## CsCuBr3 (I4/mmm, no. 139), +0.8% [001] uniaxial strain
HSE06 results
unit-cell parameter a: 7.599 Å
c: 11.54 Å
ρ: 4.347 g cm⁻³
⟨dNN⟩: 2.632 Å
shortest Br–neighbor distance in the first coordination shell: 2.290 Å
longest center-to-vertex distance in the Br coordination polyhedron: 2.352 Å

## VNi2Si3 (P-4m2, no. 115)
r²SCAN results
unit-cell parameter a: 3.785 Å
c: 5.533 Å
ρ: 5.293 g cm⁻³
⟨dNN⟩: 2.337 Å

## Mg2SiO4 (I-42d, no. 122)
PBEsol results
unit-cell parameter a: 6.944 Å
c: 6.380 Å
ρ: 3.038 g cm⁻³
⟨dNN⟩: 1.742 Å
experiment: Mg2SiO4 (orthorhombic, Pnma): density 3.21 g/cm³ (298 K)

## Mo4S3SeTe4 (P3m1, no. 156)
r2SCAN+rVV10 results
unit-cell parameter a: 3.365 Å
c: 26.83 Å
ρ: 6.752 g cm⁻³
⟨dNN⟩: 2.581 Å

## Th3P4-type Hf3N4, -1.2% [111] uniaxial strain
HSE06 results
unit-cell parameter a: 6.684 Å
ρ: 13.16 g cm⁻³
⟨dNN⟩: 2.188 Å
shortest Hf–neighbor distance in the first coordination shell: 2.186 Å
longest center-to-vertex distance in the Hf coordination polyhedron: 2.476 Å
average Poisson strain: 0.360 %
experiment: unstrained Hf3N4 (Th3P4 type, I-43d): a = 6.701 Å; unstrained Hf3N4 (cubic (c-Hf3N4), I-43d): density 13.06 g/cm³

## CO2 (P42/mnm), at 3 GPa
HSE06+D3 results
unit-cell parameter a: 4.028 Å
c: 4.540 Å
ρ: 1.984 g cm⁻³
⟨dNN⟩: 1.160 Å
shortest O–neighbor distance in the first coordination shell: 1.160 Å
longest center-to-vertex distance in the O coordination polyhedron: 1.160 Å
experiment: CO2 (solid, Pa-3) at ambient pressure: density 1.53 g/cm³ (solid)

## C24H12 (P21/c, no. 14), at p = 4 GPa
HSE06+D3 results
unit-cell parameter a: 9.498 Å
cell length b: 4.466 Å
c: 14.63 Å
ρ: 1.708 g cm⁻³
⟨dNN⟩: 1.189 Å
shortest C–neighbor distance in the first coordination shell: 1.075 Å
experiment: C24H12 (P21/c): a = 10.085, b = 4.691 Å (single crystal, 295 K, single-crystal X-ray diffraction, on the paper's own axes)

## NbWRuNi5 (Pmm2), -2% biaxial strain in the (001) plane
r²SCAN results
unit-cell parameter a: 3.562 Å
cell length b: 3.676 Å
c: 7.414 Å
ρ: 11.48 g cm⁻³
⟨dNN⟩: 2.542 Å
shortest Ni–neighbor distance in the first coordination shell: 2.508 Å